DFT results

NpSn3 in Pm-3m (+4.5% biaxial strain in the (001) plane, other dimensions held) was studied in HSE06, where its magnetization M equals 0.00 Bohr magnetons per atom.
Within LDA, FeTeBr in R3m (remark: not the ground state) is found to have a magnetization M of 0.77 Bohr magnetons per atom.
C6H12N2S4 in P-1 (pressure: 4 GPa) was studied in r2SCAN+D3(BJ), where its d_max from H to its first coordination shell equals 1.088 Å and its ΔV/V_0 equals -14.10 %.
Within PET-OMat-S (machine-learned potential), Pd3AgNb6 in Amm2 (remark: without LO-TO splitting) is found to have a maximum zone-center phonon frequency (no LO-TO splitting) of 223 cm⁻¹.
Al4FeSc2Ge2 in I4/mmm was studied in PBEsol, where its formation energy from the elements equals -0.58 eV atom⁻¹.
InAl5P6 in C222 was studied in PBEsol, where its average volume per atom equals 21.2 Å³ per atom.
ZrWSe4 in Cmm2 was studied in rSCAN, where its mean density of states in a window of roughly ±0.2 eV centred on E_F equals 0.445 states/eV per atom.
HgCu2GeSe2Te2 in P1 was studied in PET-MAD-S 1.6 (machine-learned potential), where its Voigt–Reuss–Hill shear modulus equals 20.88 GPa, its VRH Young's modulus equals 55.44 GPa, its maximum phonon frequency at Γ (simulation cell) equals 242.0 cm⁻¹, its total energy with respect to the Fmm2-ordered phase equals -2.017 meV per atom, its ν_VRH equals 0.328 and its speed of sound (longitudinal, polycrystalline) equals 3.541 km s⁻¹.
Be4RbAs3 in P4/mmm (fixed CsBe4As3 cell) was studied in r2SCAN, where its theoretical bandgap equals 0.87 eV.
CdTe in P63/mmc (pressure: 4 GPa) was studied in r2SCAN, where its average volume per atom equals 31.4 Å³ per atom. When CdTe (F-43m) at ambient pressure is measured, the volume is 34.01 Å³/atom (diffraction).
VTaO4 in Pmc21 was studied in HSEsol, where its largest single-site spin moment (m_max) equals 1.624 Bohr magnetons.
Within r2SCAN, cubic NiLaO3 is found to have a ρ of 7.403 g/cm³, an average nearest-neighbour interatomic distance of 2.060 Å, an a-axis lattice constant of 3.805 Å and a mean La-site bond distance (CN = 12) of 2.691 Å. In the lab, NiLaO3 (rhombohedral, R-3c) shows a density of 7.219 g/cm³.